CInNY3 (space group P63mc, #186) by r²SCAN → B0 90 GPa
GeNiO3 (space group R-3, #148) by r2SCAN+U+rVV10 → B0 221 GPa
CaP2S4Y5 (space group C2/m, #12) by r²SCAN → B0 88 GPa
MgBeS2 (magnesium beryllium sulfide) (space group Pna21, #33) by r²SCAN → B0 76 GPa
Bi2CdSe2S2 (space group R-3m) by r2SCAN+D4 → B0 37 GPa
HgAs4 (mercury arsenide) (space group P212121, #19) by r²SCAN → B0 35 GPa
BeCr2O4 (space group Pnma) by r2SCAN+U → B0 222 GPa
Ca3Bi2Te6 (calcium bismuth telluride) (space group R-3m, #166) by r2SCAN+rVV10 → B0 34 GPa
FLaP2Si (space group Pca21, #29) by r²SCAN → B0 81 GPa
B7C5Li6 (space group P-62m, #189) by GGA-PBEsol → B0 144 GPa
GaGeNaSe4 (space group I-4, #82) by r2SCAN+rVV10 → B0 26 GPa
γ-copper(II) pyrovanadate by r2SCAN+U → B0 82 GPa [expt.: bulk modulus 67 GPa (give or take 8, at room temperature, by x-ray diffraction under pressure, on a single crystal)]
ZrO (space group C2/m) by r²SCAN → B0 176 GPa
BiGa3Lu2Mo2O12 (space group I41/acd, #142) by r2SCAN+U → B0 168 GPa
Cd2TiNbO6 (cadmium titanium niobium oxide) (space group R-3, #148) by r²SCAN → B0 108 GPa
triiron nitride (Fe3N) (space group C2221, #20) by r²SCAN → B0 171 GPa [expt.: Fe3N (P6322): bulk modulus 154 GPa (powder, synchrotron X-ray diffraction in a diamond anvil cell)]
Cu5CoGa2S8 (copper cobalt gallium sulfide) (space group I-4m2, #119) by r²SCAN → B0 86 GPa
PbS3SeSr3 (space group Pm-3m, #221) by r2SCAN+rVV10 → B0 54 GPa
ordered LiIn0.5Al0.5 (space group Pmma, #51) by r²SCAN → B0 45 GPa
Rb3NbO4 (rubidium niobium oxide) (space group Pnma, #62), spin-paired calculation by r2SCAN+U → B0 28 GPa
BH2NO (space group P212121, #19) by r²SCAN → B0 96 GPa
RbNaMgCl4 (rubidium sodium magnesium chloride) (space group Pmc21, #26) by r²SCAN → B0 27 GPa
FeNiAs6 (iron nickel arsenide) (space group C2/m, #12) by r²SCAN → B0 119 GPa
AgZn2Al (space group R-3m) by r²SCAN → B0 96 GPa
CuIn2AlO5 (copper indium aluminum oxide) (space group P-6m2, #187) by r²SCAN → B0 176 GPa
CaCo6O12 (calcium cobalt oxide) (space group C2/c, #15) by r2SCAN+U → B0 50 GPa
In4S5 (indium sulfide) (space group I4/m, #87) by r2SCAN+rVV10 → B0 68 GPa
K5Re(CN)6 (space group C2/m) by r2SCAN+rVV10 → B0 35 GPa
Y-Cu-Zn-Al compound Y2Cu3Zn8Al6 (space group R-3m, #166) by GGA-PBEsol → B0 103 GPa
bismuth trichloride (BiCl3) (space group R-3c, #167) by r²SCAN → B0 19 GPa
LiMg5RbTe8Zn2 (space group C2, #5) by r²SCAN → B0 9 GPa
LiY2S3 (space group C2/m) by r²SCAN → B0 70 GPa